Computed values

## Sr2LaTaSe6 (space group R-3)
PBEsol results
mean atomic volume: 29.1 Å^3/atom

## In4AlPAs4 (space group Imm2)
r2SCAN results
mean atomic volume: 26.7 Å^3/atom

## In3Al4P4As3 (space group R3m), pressure: 2 GPa
HSE06 results
mean atomic volume: 23.1 Å^3/atom

## CdSe (cadmium selenide) (space group C2/m)
PBEsol results
mean atomic volume: 22.3 Å^3/atom
experimental value: CdSe (P63mc): volume = 28.05 Å³/atom (diffraction)

## Ti6In2N (space group Fm-3m)
PET-OMAD-S (machine-learned potential) results
mean atomic volume: 15.7 Å^3/atom

## MgNbIrNi (space group F-43m)
rMS-RPBEl results
mean atomic volume: 14.9 Å^3/atom

## Y2ZnSnN4 (space group Pm)
MACE-MPA-0+D3(BJ) (machine-learned potential) results
mean atomic volume: 15.8 Å^3/atom

## YTeBr (space group Pmmn)
r2SCAN+D3(BJ) results
mean atomic volume: 34.8 Å^3/atom

## B2NP (space group R3m)
r2SCAN results
mean atomic volume: 8.8 Å^3/atom

## TiWN2 (space group Pmmn)
r2SCAN results
mean atomic volume: 9.7 Å^3/atom

## KScMnCl6 (space group P312)
HSE06 results
mean atomic volume: 29.0 Å^3/atom

## TeAsCl (space group P63mc), +2.4% strain applied along the [1-100] axis
PET-MAD-S 1.6+D3(BJ) (machine-learned potential) results
mean atomic volume: 27.0 Å^3/atom